Simulation summary

* Y2AgAu4In [R-3m]: r2SCAN shear modulus 17 GPa, elastic modulus 48 GPa
* ScTi2Rh4Sb [P4/mmm]: r2SCAN ρ 8.93 g/cc, energy of cohesion 5.50 eV/atom, D(EF) 0.586 per eV per atom
* orthorhombic RuB2: r2SCAN ρ 7.58 g/cc, E_hull (compound itself excluded from the hull) -14 meV/atom, energy of cohesion 6.54 eV/atom, D(EF) 0.18 per eV per atom; vs lab value: density = 7.567 g/cm³ (X-ray)
* PdBr2 [C2/m]: HSE06 computed Eg (direct) 2.25 eV
* Eu2InC [Cmcm]: r2SCAN volume per atom 24.2 A^3/atom
* CoF3 [Imma]: r²SCAN+U net magnetic moment μ 0.00 μB per atom
* Tb4Nb2O11 [P1]: PBE volume per atom 13.7 A^3/atom
* BeIF [P21/c]: r²SCAN+rVV10 ρ 3.76 g/cc, E_hull (compound itself excluded from the hull) 33 meV/atom, energy of cohesion 4.13 eV/atom
* HfCoP [Pnma]: PBE volume per atom 13.7 A^3/atom
* TaPtSi [Pnma]: PBE ρ 14.56 g/cc, E_hull (compound itself excluded from the hull) -41 meV/atom, energy of cohesion 6.79 eV/atom, D(EF) 0.52 per eV per atom
* YMn2AsN [Cmcm]: r2SCAN net magnetic moment μ 0.00 μB per atom
* CaZn2Sb2 [P-3m1]: r²SCAN+rVV10 ρ 5.48 g/cc, E_hull (compound itself excluded from the hull) -40 meV/atom, energy of cohesion 2.79 eV/atom
* Cs3Cr2F12 [R3m]: PBEsol volume per atom 20.2 A^3/atom
* CsKBe2O3 [C2/m]: HSE06 computed Eg (direct) 3.76 eV
* CuCl2 [I-42d]: r2SCAN energy gain of the FM state over the most stable alternative spin configuration -23 meV per magnetic atom
* CrPS [P213]: PBE net magnetic moment μ 1.00 μB per atom
* Na3GdO3 [Pm-3m]: r2SCAN volume per atom 14.8 A^3/atom
* TlInS2-III [P63/mmc]: r²SCAN+rVV10 computed Eg (direct) 1.66 eV; vs lab value: TlInS2 (monoclinic layered, C2/c): smallest direct gap = 2.28 eV (300 K, optical measurements)
* Ag2HgBr4 [Cmmm]: Slack's formula on PBEsol's elastic constants κ_lat at room temperature from Slack's equation 0.4 W/(m K)
* NiCu3Sb2 [P-4m2]: r2SCAN compression modulus 108 GPa
* KAuBi [P63/mmc]: r2SCAN maximum on-site magnetic moment 0.11 μB, spontaneous magnetization 0.04 T, Fermi-level spin polarization magnitude 51 %, energy gain of the FM state over the most stable alternative spin configuration 20 meV per magnetic atom
* NdSF [P4/nmm]: r2SCAN volume per atom 18.0 A^3/atom; vs lab value: volume = 17.76 Å³/atom (diffraction)
* Li2BeGeO4 [I-4]: PBE0 volume per atom 9.3 A^3/atom
* MnO2 [P2/m], pH: 7: a Pourbaix diagram (r²SCAN+U, with tabulated energies of ions and oxides) Gibbs free energy relative to the stable Pourbaix phases at 1.23 V and pH 7 0.00 eV/atom, proportion of atoms other than O and H forming aqueous or gaseous species at 1.23 V and pH 7 0.0 %, Pilling–Bedworth ratio for the O-containing solids formed at pH 7 and 1.23 V 0.0